{"compound": "AlSb", "space_group": "F-43m", "system": "(110) surface, 8.7 Å film", "method": "PBEsol+D3", "electron affinity [eV]": 4.26, "lab value": "electron affinity 3.65 eV (single crystal, (110) face, photoelectric threshold minus gap)"}
{"compound": "YbTe", "system": "thin (001)-oriented layer, about 12 Å thick", "method": "r²SCAN", "remark": "4f levels left out", "electron affinity [eV]": 3.23}
{"compound": "InAl2P3", "space_group": "Imm2", "system": "(100) surface, 5.9 Å film", "method": "GGA-PBEsol", "electron affinity [eV]": 5.01}
{"compound": "2H-SnS2", "space_group": "P-3m1", "system": "sheet, 4 layers", "method": "r2SCAN+D3(BJ)", "electron affinity [eV]": 5.21, "lab value": "SnS2 (P-3m1): electron affinity 4.2 eV"}
{"compound": "InGaAlAs₃", "system": "thin (010)-oriented layer, about 10 Å thick ({100} on the underlying tetragonal axes), with Sb for the outermost As", "method": "GGA-PBE", "electron affinity [eV]": 4.08}
{"compound": "(110) zinc-blende GaN surface", "system": "8.0 Å film", "method": "GGA-PBE", "electron affinity [eV]": 4.32, "lab value": "GaN (P63mc): electron affinity 4.1 eV"}
{"compound": "(101̄0) CaLiAs surface", "space_group": "P6̄2m", "system": "12.4 Å film", "method": "HSE06@PBE", "electron affinity [eV]": 1.94}
{"compound": "(110) ordered Mg₀.₅Zn₀.₅O surface", "space_group": "P4/mmm", "system": "4.2 Å film", "method": "GGA-PBEsol", "electron affinity [eV]": 3.36}
{"compound": "WMoS₃Se", "space_group": "Cm", "system": "atomically thin sheet, 2 layers", "method": "r2SCAN+D3(BJ)", "remark": "doubtful", "electron affinity [eV]": 4.73}
{"compound": "GaAlO₃", "system": "thin (0001)-oriented layer, about 9 Å thick", "method": "HSE06@PBE", "electron affinity [eV]": 2.65}
{"compound": "(010) ordered Ge₀.₅Si₀.₅O₂ surface", "space_group": "P2₁/c", "system": "8.7 Å film", "method": "r²SCAN", "electron affinity [eV]": 5.38}
{"compound": "ScSbSe₂Te", "space_group": "R3m", "system": "atomically thin sheet, 1 layer", "method": "vdW-DF-cx", "remark": "doubtful", "electron affinity [eV]": 3.83}
{"compound": "(001) rutile SnO₂ surface", "space_group": "P4₂/mnm", "system": "6.4 Å film", "method": "HSE06@PBE", "electron affinity [eV]": 5.89, "lab value": "SnO2 (P42/mnm): electron affinity 4.3 eV"}
{"compound": "(001) rock-salt InN surface", "space_group": "Fm3̄m", "system": "18.6 Å film", "method": "r²SCAN", "electron affinity [eV]": 4.28, "lab value": "InN (P63mc): electron affinity 5.8 eV (approximate value)"}
{"compound": "(100) ordered InP₀.₄Sb₀.₆ surface", "space_group": "Imm2", "system": "8.9 Å film", "method": "DFT-LDA", "electron affinity [eV]": 4.07}
{"compound": "wurtzite ZnO", "space_group": "P63mc", "system": "(10-10) surface, 14.2 Å film", "method": "r²SCAN", "electron affinity [eV]": 4.65, "lab value": "electron affinity 4.6 eV ((10-10) face)"}
{"compound": "(112̄0) WZ AlAs surface", "system": "8.0 Å film", "method": "GGA-PBEsol", "electron affinity [eV]": 3.92, "lab value": "AlAs (F-43m): electron affinity 3.5 eV (approximate value)"}
{"compound": "Sb4S3Te3", "system": "sheet", "method": "RPBE", "remark": "doubtful", "electron affinity [eV]": 4.76}
{"compound": "Sb2S3", "space_group": "R-3m", "system": "sheet, 2 layers", "method": "r2SCAN+D4", "electron affinity [eV]": 5.05}
{"compound": "NaZnSb", "space_group": "P4/nmm", "system": "(100) surface, 4.4 Å film", "method": "GGA-PBEsol", "electron affinity [eV]": 2.93}
{"compound": "tetragonal zircon BiVO4", "space_group": "I41/amd", "system": "(110) surface, 7.7 Å film", "method": "GGA-PBEsol", "electron affinity [eV]": 5.28}
{"compound": "(001) rock-salt PbSe surface", "system": "9.2 Å film", "method": "GGA-PBE", "electron affinity [eV]": 3.50, "lab value": "PbSe (Fm-3m): electron affinity 4.2 eV"}
{"compound": "(010) Sc₄AlGaN₆ surface", "space_group": "C2/m", "system": "9.2 Å film", "method": "r2SCAN0", "electron affinity [eV]": 1.43}
{"compound": "nadorite (PbSbO₂Cl)", "system": "(100) slab, 5.7 Å film", "method": "HSE", "electron affinity [eV]": 4.04}